{"compound": "Al5P3S3", "space_group": "No. 25", "method": "r²SCAN", "εs": 8.3}
{"compound": "α-barium hexafluorozirconate", "method": "r²SCAN", "εs": 11.1}
{"compound": "Ba2P2TeO9", "space_group": "No. 2", "method": "r²SCAN", "εs": 11.8}
{"compound": "GaAl2N3", "space_group": "Cm", "method": "r²SCAN", "εs": 8.7}
{"compound": "ordered Hg0.5Zn0.5Te", "space_group": "No. 8", "method": "r2SCAN and r2SCAN+rVV10", "εs": 15.6}
{"compound": "ordered Mg0.5Zn0.5Se0.5S0.5", "space_group": "No. 156", "method": "r²SCAN", "εs": 8.1}
{"compound": "Ag2Al2Te3Se", "space_group": "C2", "method": "r2SCAN and r2SCAN+rVV10", "εs": 9.2}
{"compound": "cesium hexafluorobismuthate", "space_group": "No. 148", "method": "r²SCAN", "εs": 5.1}
{"compound": "Mg3IrO6", "space_group": "No. 148", "method": "r2SCAN and HSE06", "εs": 15.2}
{"compound": "ordered Sr0.8Ca0.2S", "space_group": "No. 139", "method": "r2SCAN and r2SCAN+rVV10", "εs": 10.9}
{"compound": "spinel cobalt manganite", "method": "r2SCAN+U and HSE06", "εs": 11.0}
{"compound": "SrYAgTeSe2", "space_group": "Cmcm", "method": "r2SCAN and r2SCAN+rVV10", "εs": 15.7}
{"compound": "tungsten(VI) dichloride dioxide", "space_group": "No. 26", "method": "r2SCAN and r2SCAN+rVV10", "εs": 6.5}
{"compound": "Mo3Te4Se2", "space_group": "No. 156", "method": "r2SCAN and r2SCAN+rVV10", "εs": 15.0}
{"compound": "NaSrP", "space_group": "No. 189", "method": "r2SCAN and r2SCAN+rVV10", "εs": 15.3}
{"compound": "Y2CoMnO6", "space_group": "No. 14", "experiment": "static permittivity 16 (polycrystal, infrared reflectivity)", "method": "r2SCAN+U and HSE06", "εs": 17.5}
{"compound": "AgSO4·H2O", "space_group": "No. 2", "method": "r2SCAN and HSE06", "εs": 7.1}
{"compound": "Li8Nb2O9", "space_group": "P-1", "method": "r²SCAN", "εs": 19.8}
{"compound": "La3NbO7", "space_group": "Pnma", "method": "r²SCAN", "εs": 31.9}
{"compound": "Ba2MnAs2", "space_group": "No. 72", "method": "r2SCAN+rVV10 and PBEsol+U", "εs": 19.2}
{"compound": "SrTb2S4", "space_group": "No. 62", "method": "r²SCAN", "εs": 16.5}
{"compound": "Co2(TeO3)Cl2", "space_group": "No. 11", "method": "r2SCAN+U+rVV10 and HSE06", "εs": 9.8}
{"compound": "LiTcO4·3H2O", "space_group": "No. 186", "method": "r2SCAN and r2SCAN+rVV10", "εs": 5.5}
{"compound": "tin hypothiodiphosphate", "space_group": "No. 14", "experiment": "Sn2P2S6 (ferroelectric, Pc): static permittivity 300 (single crystal, along x-axis, 298 K, eps11, at 1 kHz, brown crystal)", "method": "r²SCAN", "εs": 32.3}
{"compound": "BiCrO3", "space_group": "Pnma", "method": "r2SCAN+U and HSE06", "εs": 96.1}
{"compound": "Ca2BN2F", "space_group": "No. 62", "method": "r²SCAN", "εs": 9.8}
{"compound": "mullite-type Bi2Fe4O9", "experiment": "static permittivity 10 (made by combustion synthesis)", "method": "PBEsol+U", "εs": 19.5}
{"compound": "ordered W0.25Mo0.75Se0.5S1.5", "space_group": "No. 156", "method": "r2SCAN and r2SCAN+rVV10", "εs": 12.0}
{"compound": "Cd2P3Cl", "space_group": "No. 15", "method": "r²SCAN", "εs": 13.5}
{"compound": "MgNi2O4", "space_group": "I41/a", "method": "PBEsol+U", "εs": 14.1}
{"compound": "IrAsP", "space_group": "No. 14", "method": "r²SCAN", "εs": 22.1}
{"compound": "In7S10", "space_group": "No. 155", "method": "r2SCAN and r2SCAN+rVV10", "εs": 10.7}